DFT (PBE) gives tetragonal YPbPS (P4/mmm, No. 123) (+2.4% (001) biaxial strain) a unit-cell parameter a of 4.204 angstrom, a cell length c of 5.798 angstrom, a ρ of 5.819 g cm⁻³, an average nearest-neighbor distance of 2.899 angstrom, a shortest center-to-vertex distance in the S coordination polyhedron of 2.899 angstrom and a longest S–neighbour distance in the first coordination sphere of 2.973 angstrom. MACE-MPA-0 (machine-learned potential) gives Ba3SnTa2O9 (P63/mmc) a formation enthalpy of -2.84 eV per atom. r2SCAN meta-GGA predicts that trigonal In2Ga3AlP6 (P3m1, No. 156) has a mean atomic volume of 22.1 Å³ per atom. PBE+D3(BJ) predicts that trigonal ordered GaTe0.25Se0.5S0.25 (P3m1, No. 156) has an elastic modulus C13 of 11.75 GPa, an elastic modulus C33 of 35.69 GPa and an elastic modulus C44 of 11.64 GPa. PBE+D3(BJ) predicts that tetragonal ordered FeS0.25Te0.75 (I4mm, No. 107) (under 6 GPa pressure) has a total magnetic moment per atom of 0.91 μ_B/atom. DFT (PBEsol) gives SiGe5N8 (I-4) a calculated minimum direct band gap of 2.304 eV. DFT (PBE) gives CdHgZnS3 (P3m1) an average electron effective mass of 0.07 m₀. DFT-LDA gives MnZnAsF (P3m1) (at 6 GPa) a mean density of states in a window of roughly ±0.2 eV centred on EF of 0.331 states/eV per atom, an average electron speed at the Fermi level of 4.109 10⁵ m/s, an electron spin polarization in an energy window around EF of -27.97 % and a maximum atom-resolved spin moment of 4.410 μ_B. SevenNet-l3i5 (machine-learned potential) gives rock salt manganese monosulfide (under 3 GPa pressure) (remark: not the ground state) a mean atomic volume of 15.9 Å³ per atom. In experiments on MnS (Fm-3m) at ambient pressure, the volume is 17.82 Å³/atom (diffraction). r2SCAN meta-GGA gives WPtSi (Cmcm) a formation enthalpy of 0.09 eV per atom. PET-OMAD-S+D3(BJ) (machine-learned potential) gives HgZnSeTe (R3m) (remark: without LO-TO splitting) a highest phonon wavenumber at q = 0 (without LO–TO splitting) of 218 cm^-1. DFT (PBEsol) predicts that cubic ZrCu2Au (Fm-3m, No. 225) has a bulk elastic modulus of 167 GPa. DFT (PBE) gives cubic tungsten carbide (F-43m, No. 216) a mean atomic volume of 13.0 Å³ per atom. In experiments on WC (P-6m2), the volume is 10.38 Å³/atom (300 K, diffraction). DFT (PBEsol) predicts that RbYOTe (Pmm2) (-2.25% biaxial strain in the (001) plane) has a strain energy Es of 5.295 meV per atom and an average in-plane stress (tensile positive) of -1.086 GPa. DFT (PBEsol) predicts that hexagonal TlScS2 (P63/mmc, No. 194) (+2% biaxial (0001) strain at constant perpendicular cell length) has a calculated E_gap of 0.79 eV. In experiments on unstrained TlScS2 (P63/mmc), the band gap is 1.51 eV (optical). DFT (PBEsol) gives trigonal barium magnesium niobate (P-3m1, No. 164) an average electron effective mass of 0.73 m₀. DFT (PBEsol) gives scheelite-type PbWO4 (I41/a) a unit-cell parameter a of 5.457 angstrom, a cell length c of 11.94 angstrom, a ρ of 8.502 g cm⁻³ and an average nearest-neighbor distance of 1.925 angstrom. Experiment gives it a = 5.44, c = 12.01 Å (tetragonal) and a density of 8.3 g/cm³ (scheelite, single crystal). DFT (PBEsol) gives rhombohedral ordered Hf0.75Ti0.25N (R-3m, No. 166) a unit-cell parameter a of 3.136 angstrom, a cell length c of 30.58 angstrom, a ρ of 12.23 g cm⁻³, an average nearest-neighbor distance of 2.206 angstrom, a shortest center-to-vertex distance in the Ti coordination polyhedron of 2.170 angstrom and a longest Ti–neighbour distance in the first coordination sphere of 2.170 angstrom. DFT (PBEsol) predicts that rhombohedral ordered Sn0.3Ge0.4Si0.3 (R3m, No. 160) (applied [1-100]–[0001] shear of +5.4%) has a strain energy Es of 7.880 meV per atom and a shearing stress (τ) of 1.822 GPa. DFT (PBEsol) gives trigonal Cs4Au6S5 (P31m, No. 157) (-1% [11-20] uniaxial strain) a unit-cell parameter a of 10.22 angstrom, a cell length c of 5.342 angstrom, a ρ of 6.487 g cm⁻³, an average nearest-neighbor distance of 2.619 angstrom, a shortest center-to-vertex distance in the Cs coordination polyhedron of 3.476 angstrom and a longest Cs–neighbour distance in the first coordination sphere of 4.436 angstrom. Measurements on unstrained Cs4Au6S5 (P31m) find a = 10.243, c = 5.29 Å (diffraction). DFT-LDA gives orthorhombic V2PBr (Amm2, No. 38) (remark: doubtful: it includes the strain energy of another functional's geometry) a formation enthalpy of -0.40 eV per atom. HSE06@PBE predicts that trigonal Pb6S5Se (P-3m1, No. 164) has a calculated E_gap of 0.62 eV. DFT (PBEsol) gives monoclinic ordered Sn0.5Si0.5O2 (P2, No. 3) (+1.2% (100) biaxial strain) an average electron effective mass of 0.47 m₀. DFT (PBEsol) gives wolframite-type magnesium tungsten oxide (-2% (010) biaxial strain) a calculated E_gap of 3.28 eV. In the lab, unstrained MgWO4 (wolframite, monoclinic, P2/c) shows a band gap of 4.06 eV. revTPSS predicts that monoclinic Sc2GeHfO7 (Cm, No. 8) (+2% (001) biaxial strain) has a strain energy Es of 6.128 meV per atom and an average in-plane stress (tensile positive) of 3.887 GPa. MACE-MPA-0 (machine-learned potential) gives YbNb2O6 (P4/mmm) a lowest optical phonon frequency at Γ (imaginary shown as negative) of -145.5 cm^-1. DFT-LDA predicts that Sn2PbSi5 (P-42m) has a lowest optical phonon frequency at Γ (imaginary shown as negative) of 59.07 cm^-1. PBE+D3(BJ) gives trigonal W3ReS2Se6 (P3m1, No. 156) a mean density of states in a window of roughly ±0.4 eV centred on EF of 0.246 states/eV per atom. DFT (PBEsol) gives hexagonal ordered InGa0.5Al0.5O3 (P-6m2, No. 187) (+0.5% (0001) biaxial strain) a calculated E_gap of 1.75 eV. rev-vdW-DF2 predicts that hexagonal TiSeTe (P-6m2, No. 187) (+3% biaxial (0001) strain at constant perpendicular cell length) has an average nearest-neighbor distance of 2.714 angstrom, a shortest center-to-vertex distance in the Ti coordination polyhedron of 2.642 angstrom and a longest Ti–neighbour distance in the first coordination sphere of 2.786 angstrom. HSE06@PBE predicts that hexagonal germanium oxide (P63/mmc, No. 194) has a calculated minimum direct band gap of 4.858 eV. In the lab, GeO2 (rutile, P42/mnm) shows a band gap of 4.6 eV (single crystal, spectroscopic ellipsometry). PET-OMAD-S (machine-learned potential) gives rock-salt AlAs (Fm-3m) (-1.5% biaxial strain in the (001) plane) a mean atomic volume of 17.6 Å³ per atom. When unstrained AlAs (F-43m) is measured, the volume is 22.67 Å³/atom (diffraction).